Computed values

Al₃Ta₃N₈ in Pm; SevenNet-l3i5 (machine-learned potential) (remark: without LO-TO splitting); ω_max(Γ): 896 cm⁻¹
Pb₂BiTaO₆ in P4/mmm; DFT-PBE; N(E) within ~0.2 eV of EF: 0.141 states/eV per atom
K₂La₂SiC₃O₁₂ in Pm, +2.25% biaxial strain in the (001) plane; PBE+D3; calculated Eg (direct): 3.440 eV
Mg₃Zn₄O₇ in R3m, R3m order with 14% unlike pairs; PBE+D3; average volume per atom: 12.2 Å3/atom
anatase TiO₂ in I4₁/amd, -3% biaxial strain in the (001) plane; DFT-PBE; ε(0): 37.2 [measured: unstrained TiO2 (anatase, I41/amd): static permittivity = 30]
B2NAs in R3m; DFT (LDA); average volume per atom: 9.6 Å3/atom
K₄SnS₄ in P-43m, -1.5% biaxial strain in the (001) plane; DFT-PBE; average volume per atom: 31.0 Å3/atom
GaAs in P6₃/mmc; rev-vdW-DF2; average volume per atom: 27.1 Å3/atom [measured: GaAs (F-43m): volume = 22.59 Å³/atom (diffraction)]